crystal, symmetry, system, functional, remark, result, measured
2H-Te₂V, -, -, rVV10, without LO-TO splitting, top zone-centre optical mode 272 cm^-1, -
D03 Fe₃Si, -, -2.4% uniaxial deformation along [001], HSE, -, magnetization M 2.05 μB/atom, unstrained Fe3Si (Fm-3m): net moment = 1.2 μB/atom (roughly)
ordered Rb₀.₅K₂.₅P, P3m1, "(0001) biaxial strain, ε = +1.5%", PET-OMat-S+D3(BJ) (machine-learned potential), -, mean atomic volume 35.7 Å^3/atom, -
Ge₃Ru₄Zr, Im3̄m, -, HSE, -, calculated VBM–CBM gap 0.00 eV, -
B₂InLa₂N₂Ni, P4̄m2, -, SevenNet-0 (machine-learned potential), without LO-TO splitting, top zone-centre optical mode 1046 cm^-1, -
Zn4TaPN6, Cm, on the lattice of Zn4AsPN6, HSE, -, calculated VBM–CBM gap 3.74 eV, -
CSi₃, R3m, P = 2.5 GPa, LDA, -, D(E) averaged from about 0.2 eV below to about 0.2 eV above EF 0.225 states/eV per atom; ⟨vF⟩ 8.389 10⁵ m/s, -
CaInLi₂, Fm3̄m, -, rSCAN, -, mean atomic volume 22.1 Å^3/atom, -